DFT results

With r2SCAN meta-GGA, we obtain for Eu2IrIn intermetallic (Fm-3m) an energy of formation of -0.33 eV per atom.
With r2SCAN meta-GGA, we obtain for Ra2AcBiO6 (R-3) an energy of formation of -2.51 eV per atom.
With DFT (PBE), we obtain for MnGa2S4 (I-4) a volume of 22.3 Å³ per atom. Experiment gives MnGa2S4 (C2/c) a volume of 20.77 Å³/atom (diffraction).
With r2SCAN meta-GGA, we obtain for the silver bismuth oxide Ag2BiO3 (Pnn2) a volume of 15.2 Å³ per atom. Experiment gives Ag2BiO3 (Pnn2) a volume of 15.10 Å³/atom (diffraction).
With r2SCAN meta-GGA, we obtain for EuFS (P4/nmm) an energy of formation of -2.91 eV per atom.
Calculations on LiMoF4 (C2221) with r²SCAN+U yield an energy of formation of -2.86 eV per atom.
Calculations on the rubidium indium hydride RbInH2 (C2/m) with HSE06 hybrid DFT yield a calculated least direct gap of 2.22 eV.
With r²SCAN+rVV10, we obtain for KNb3O8 (P21/m) a density of 4.03 g/cm³ and a cohesive energy of 6.54 eV/atom.
With r2SCAN meta-GGA, we obtain for the strontium gold nitride Sr2AuN (Cmcm) a net moment of 0.00 μB per atom.
Calculations on PtBe2 (I4/mmm) with DFT (PBE) yield a density of 11.18 g/cm³, an energy above competing phases of 86 meV/atom, a cohesive energy of 4.84 eV/atom and a states at Fermi level of 0.44 per eV per atom.
Calculations on cubic SrHfO3 (Pm-3m) with HSE06 hybrid DFT yield a calculated least direct gap of 5.65 eV. In the lab, SrHfO3 (Pnma) shows a band gap of 6.1 eV (film, spectroscopic ellipsometry).
Calculations on manganese monouranate (Imma) with DFT (PBE) yield a density of 7.59 g/cm³, an energy above competing phases of 24 meV/atom, a cohesive energy of 6.32 eV/atom and a states at Fermi level of 0.20 per eV per atom. Measurements on it find a density of 7.54 g/cm³ (X-ray density).
Calculations on the rubidium copper fluoride RbCuF4 (P-62m) with r2SCAN meta-GGA yield a density of 4.11 g/cm³, an energy above competing phases of -21 meV/atom and a cohesive energy of 3.56 eV/atom.
With DFT (PBE), we obtain for the potassium tungsten molybdenum oxide KWMoO6 (F-43m) a shear modulus of 122 GPa and a Young's modulus of 305 GPa.
Calculations on the niobium rhodium antimonide NbRhSb (F-43m) with DFT (PBE) yield a net moment of 0.28 μB per atom.
With r²SCAN+rVV10, we obtain for dilithium tetrafluoroberyllate (R-3) a density of 2.20 g/cm³, an energy above competing phases of 12 meV/atom and a cohesive energy of 4.86 eV/atom.